First-principles data

Calculations on orthorhombic nickel diphosphide (No. 58) with PET-OMAD-S (machine-learned potential) yield a B_0 of 138 GPa.

With HSE06, we obtain for cubic MgZrIrAl (No. 216) (lattice parameters set to MgZrIrIn values) a calculated E_g of 1.20 eV.

Calculations on zinc-blende ZnSe (at a pressure of 1 GPa) with N12-SX yield a calculated minimum direct band gap of 2.550 eV. Experimentally, ZnSe (F-43m) at ambient pressure has a band gap of 2.58 eV (298 K).

With r2SCAN, we obtain for CaZrO3 (Cmcm) an average volume per atom of 12.6 Å^3/atom. Experimentally, CaZrO3 (Pm-3m) has a volume of 12.99 Å³/atom (diffraction).

Calculations on L12 Pt3In (Pm-3m) (+2.25% uniaxial strain along [111]) with PET-OMAD-S (machine-learned potential) (remark: without LO-TO splitting) yield a highest Γ-point phonon frequency of 184 cm-1.

Calculations on tetragonal Y2PdAg (No. 123) with PBEsol yield an elastic tensor component C33 of 114.7 GPa, an elastic tensor component C44 of 33.85 GPa, a Poisson's ratio (Hill) of 0.336, a longitudinal sound speed in the polycrystalline material of 4.148 km s⁻¹, a transverse sound velocity v_t of the polycrystalline aggregate of 2.060 km s⁻¹ and a Debye temperature from elastic constants of 246.1 K.

Calculations on Ag2Cu3Al3 (R32) with PBEsol (remark: without LO-TO splitting) yield a highest Γ-point phonon frequency of 353 cm-1.

With HSE06+D3(BJ), we obtain for monoclinic Bi2Se2Te (No. 12) an average volume per atom of 28.9 Å^3/atom. When Bi2Se2Te (R-3m) is measured, the volume is 29.43 Å³/atom (diffraction).

With HSE06, we obtain for tetragonal Pd3Ga2 (No. 139) an average volume per atom of 14.6 Å^3/atom.

Calculations on tetragonal Co2AgSi2 (No. 127) (lattice parameters set to Co2CuSi2 values) with PBEsol yield a basal-plane resistivity due to electron-phonon scattering at 300 K of 10.61 μΩ-cm, a c-axis ρ_e-ph at 300 K of 10.61 μΩ-cm, an electron-phonon coupling strength λ of 0.108 and an average distance an electron travels between collisions at 300 K of 20.55 nm.

Calculations on cubic Cs2CaGeCl6 (No. 225) with r2SCAN yield an average volume per atom of 30.8 Å^3/atom.

With r2SCAN, we obtain for orthorhombic Ga2AlNP2 (No. 44) (at a pressure of 8 GPa) (remark: without LO-TO splitting) a highest Γ-point phonon frequency of 601 cm-1.